In the lab, the (110) surface of GaSb (F-43m) shows an electron affinity of 4.06 eV (single crystal, (110) face, photoelectric threshold minus gap). We ran DFT-HSE06 on a (110)-oriented zinc blende gallium antimonide surface (12.8 Å film) and found that its electron affinity χ is 3.76 eV.
In the lab, SnO (P4/nmm) shows an electron affinity of 3.8 eV (printed film about 4 nm thick, UPS). We ran optB88-vdW on a two-dimensional crystal of tin monoxide in Pmn21 (3 layers) and found that its electron affinity χ is 3.13 eV.
When a sheet of BiAlS3 in P3m1 (2 layers) is calculated with DFT (LDA) (remark: doubtful), the electron affinity χ is 3.80 eV.
We ran DFT-PBEsol on a (11-20)-oriented C2SiZr surface in R3m (8.3 Å film) and found that its electron affinity χ is 2.72 eV.
We ran DFT-HSE06 on a two-dimensional crystal of BiSbTe3 and found that its electron affinity χ is 4.19 eV.
Measurements on InSe (layered, R3m) find an electron affinity of 4.45 eV (few layers). When a sheet of InSe in R3m (2 layers) is calculated with TPSS, the electron affinity χ is 4.49 eV.
We ran DFT-PBEsol on a (100)-oriented yttrium niobate surface in P21 (15.3 Å film) and found that its electron affinity χ is 4.17 eV.
Measurements on the (110) surface of InP (F-43m) find an electron affinity of 4.4 eV ((110) face, derived from the photoelectric threshold). We ran DFT-PBEsol on the (110) surface of zinc-blende InP in F-43m (6.3 Å film) and found that its electron affinity χ is 4.71 eV.
When a (100)-oriented ordered GaP0.4As0.6 surface in Imm2 (5.9 Å film) is calculated with HSE06@PBE, the electron affinity χ is 4.64 eV.
We ran DFT-HSE06 on a two-dimensional crystal of thallium indium iodide TlInI2 (remark: doubtful) and found that its electron affinity χ is 2.42 eV.
When a two-dimensional crystal of Ga6Se5Te is calculated with HSE06@PBE (remark: doubtful), the electron affinity χ is 3.39 eV.
Experimentally, MoS2 (P63/mmc) has an electron affinity of 4 eV. When a two-dimensional crystal of 3R-molybdenum disulfide in R3m (1 layer) is calculated with PBE+D3(BJ), the electron affinity χ is 4.16 eV.
When a (11-20)-oriented AlAsIn2Sb2 surface in P3m1 (11.1 Å film) is calculated with DFT (LDA), the electron affinity χ is 4.23 eV.
We ran DFT-PBE on a (10-10)-oriented Al2B3GaN3P3 surface in P31m (14.3 Å film) and found that its electron affinity χ is 3.57 eV.
As measured, CuI (F-43m) has an electron affinity of 3 eV. When the (10-10) surface of wurtzite CuI in P63mc (3.6 Å film) is calculated with PW91, the electron affinity χ is 2.37 eV.
When a (010)-oriented ordered In0.8Al0.2P0.6As0.4 surface in Cm (4.2 Å film) is calculated with DFT-PBEsol, the electron affinity χ is 3.71 eV.